Computed values

A 2D form of Ga2SeS was studied in WC, where its calculated bandgap equals 2.24 eV.
Within HSE06@PBE, vacancy-ordered double perovskite cesium hexachlorostannate(IV) is found to have a calculated bandgap of 3.99 eV. As measured, Cs2SnCl6 (Fm-3m) has an optical gap of 4.66 eV (diffuse reflectance).
Within GGA-PBEsol, NaAuTe in P63/mmc is found to have a calculated bandgap of 0.00 eV.
YIn2N3 in Immm (on the lattice of YSc2N3) was studied in GGA-PBEsol, where its calculated bandgap equals 0.65 eV.